Within PET-OMAD-S+D3(BJ) (machine-learned potential), BiF5N2 [Immm] is found to have a volume of 18.2 Å³ per atom. Within r2SCAN+SOC, CNbTa [P2_1/m] is found to have a volume of 14.0 Å³ per atom. Within r2SCAN, AsB5Bi2P2 [C2] (at 10 GPa) is found to have a volume of 14.1 Å³ per atom. Within r2SCAN, HfLi2 [P6/mmm] is found to have a volume of 18.8 Å³ per atom. BaCd2K2O4 [C2/m] was studied in HSE06, where its volume equals 20.1 Å³ per atom. Sr2CrNbO6 [C2/m] was studied in CAM-B3LYP (remark: not the ground state), where its volume equals 12.2 Å³ per atom. Hg4SSeTe2 [R-3m] (at 1.5 GPa) was studied in HSE06, where its volume equals 24.5 Å³ per atom. Within MS0, gamma-O2Te is found to have a volume of 16.1 Å³ per atom. In experiments on O2Te (P212121), the volume is 15.23 Å³/atom (diffraction). WNi3Zn2 [P4/mmm] was studied in PBEsol, where its volume equals 12.0 Å³ per atom. Within LDA, GeHfO4 [Pmmm] is found to have a volume of 10.9 Å³ per atom. Experimentally, GeHfO4 (I41/a) has a volume of 10.34 Å³/atom (diffraction). AlCaF6 [Fm-3m] (uniaxially strained by +0.75% along [111]) was studied in HSE06, where its volume equals 16.6 Å³ per atom. H5KNa4 [R-3m] was studied in r2SCAN, where its volume equals 15.3 Å³ per atom. La2MgO6Zr [R3] was studied in HSE06, where its volume equals 13.2 Å³ per atom. Within PET-MAD-S 1.6 (machine-learned potential), P2TaV [Imm2] is found to have a volume of 14.5 Å³ per atom. Within mBEEF, AsB5N3P [Imm2] ((100)-plane biaxial strain: +4.5%) is found to have a volume of 8.9 Å³ per atom. Cd2Mg2STe3 [Cm] (at 0.5 GPa) was studied in HSEsol, where its volume equals 30.3 Å³ per atom. Within OFR2, B3As2Sb [I-4m2] (+2% biaxial strain in the (001) plane) is found to have a volume of 15.6 Å³ per atom. Rh2NiInB [P4/mmm] was studied in MACE-MPA-0 (machine-learned potential), where its volume equals 13.4 Å³ per atom. AsB2P [P-4m2] (at 16 GPa) was studied in GFN1-xTB (tight binding), where its volume equals 11.5 Å³ per atom. GeSiW [Fdd2] was studied in GAM, where its volume equals 13.6 Å³ per atom. Be2STe3Zn2 [P-4m2] was studied in SCAN, where its volume equals 23.0 Å³ per atom. Within PBEsol, AuCuHg2 [P4/mmm] is found to have a volume of 17.5 Å³ per atom. Cd4MgS2Te3 [R3m] was studied in HSE06, where its volume equals 30.8 Å³ per atom. Co3Mn4Pt [Im-3m] was studied in PET-OMat-S (machine-learned potential), where its volume equals 12.6 Å³ per atom.